DFT results

HSE06+D3 run on Dy2Mg2NiCuBi4 (space group R3m) finished: atomic volume = 23 Å^3/atom
r²SCANh run on scheelite CaWO4 finished: theoretical band gap = 5.5 eV
PBEsol ΔSCF, scaled to measurement run on YAl(BO3)2 (space group R-3) finished: estimated energy of the first Ce³⁺ 4f–5d absorption band = 3.83 eV
r2SCAN run on Ca12Al14O33 (space group P1) finished: bulk modulus = 101 GPa
HSE06 with spin-orbit coupling where it matters, at 300 K run on chalcopyrite AgAlS2 (space group I-42d) finished: hole density-of-states effective mass (HSE06) = 5.95 m_0
r2SCAN run on Sr2MgMoO6 (space group I4/m), neutral O vacancy (remark: unsure) finished: change in total supercell magnetisation on introducing a vacancy = 0.00 Bohr magnetons
r2SCAN run on ZnBe2Se3 (space group Cc), (010) surface (remark: on (010), next to Se and Zn) finished: ΔE‡_diss(H2*, r²SCAN) = 1.11 eV, kinetic barrier to dissociative adsorption of H2 gas with the r2SCAN meta-GGA = 1.04 eV, EFS(H2 dissociation, adjacent fragments, r²SCAN) = 0.96 eV, H2 dissociation TS energy (r2SCAN) = 1.04 eV
r2SCAN run on K3Na3Ge4O (space group P63mc), (20-21) surface plane finished: γ_surf = 0.3 J m⁻²
r²SCAN+rVV10 run on Mg4(CN2)3Cl2 (space group P-3m1) finished: calculated density = 2.47 g/cm³, formation energy with respect to competing phases = 27 meV per atom, atomisation energy per atom = 5.17 eV atom⁻¹
G0W0 with spin-orbit coupling run on InAl2As3 (space group Cmc21) finished: theoretical band gap = 2.2 eV
r2SCAN run on YHfOs4 (space group P63mc), no spin finished: calculated density = 16.57 g/cm³, atomisation energy per atom = 7.51 eV atom⁻¹, N(EF) = 0.851 per eV per atom
r2SCAN run on Mg3In4Ga (space group I4/mmm) finished: heat of formation = -0.1 eV atom⁻¹
r2SCAN run on MoGaSi (space group Fdd2) finished: atomic volume = 14 Å^3/atom
r2SCAN run on RbLaSiO4 (space group Pnma) finished: atomic volume = 14 Å^3/atom
r²SCAN+rVV10 run on NbCl5 (space group C2/m) finished: magnetization M = 0.0 μB/atom
r2SCAN run on AgCuZnSiS4 (space group Pna21), (310) surface plane (remark: perhaps lowered by a distortion) finished: γ_surf = 0.4 J m⁻²
r2SCAN run on Ta5Si3B (space group P63/mcm) finished: bulk modulus = 235 GPa
HSE06 run on claudetite (As2O3) (space group P21/c) finished: theoretical smallest direct gap = 5.19 eV, theoretical band gap with SOC = 5.00 eV [expt.: band gap = 4.0 eV (monoclinic)]
r2SCAN run on Mg12Zn3AlSe16 (space group R3m), (11-20) surface plane finished: γ_surf = 0.5 J m⁻²
r²SCAN+rVV10 run on Zn2AsCl (space group Pbam) finished: theoretical smallest direct gap = 1.97 eV
r²SCAN, against HSE06's band edges run on Li8Mg3Zn3S10 (space group Pmm2), phosphorus substituting for sulfur (PS) finished: depth of the donor charge transition level from the CBM = 3.28 eV, acceptor charge transition level referenced to the VBM = 1.54 eV, depth of the deepest CTL from the closest band edge = 1.54 eV, defect capture barrier Eb (classical) = 1.58 eV
r²SCAN+rVV10 run on BeMoO4 (space group I-4), (100) surface plane finished: γ_surf = 0.4 J m⁻²
r2SCAN run on SrCe2O4 (space group I-42d) finished: bulk modulus = 107 GPa
r2SCAN run on RhPt3Sb4 (space group P-3m1), (10-13) surface plane finished: work function = 4.8 eV